First-principles data

In experiments on W (Pm-3n), the volume is 16.42 Å³/atom (diffraction). Calculations on W (No. 223) with DFT (PBEsol) yield a mean atomic volume of 15.9 Å3/atom.
With DFT (r2SCAN), we obtain for MoAu3 (No. 139) a mean atomic volume of 17.4 Å3/atom.
With DFT (r2SCAN), we obtain for Mg2Au2Ga (No. 127) a mean atomic volume of 18.5 Å3/atom.
Calculations on Ca2MoO5 (No. 5) with hybrid DFT (HSE06) yield a mean atomic volume of 15.2 Å3/atom.